Within optB86b-vdW, AuSn3N (space group No. 221) is found to have a cell volume per atom of 21.0 Å3/atom.
Within r2SCAN+rVV10+SOC, GaGeTe (space group No. 12) is found to have a cell volume per atom of 27.7 Å3/atom.
Within vdW-DF-cx, Cs2ZrCl6 (space group P-3m1) is found to have a cell volume per atom of 30.0 Å3/atom. Experiment gives Cs2ZrCl6 (Fm-3m) a volume of 31.31 Å³/atom (diffraction).
Sr3SnS4 (space group Pmm2) (at 6 GPa) was studied in BEEF-vdW, where its cell volume per atom equals 25.1 Å3/atom.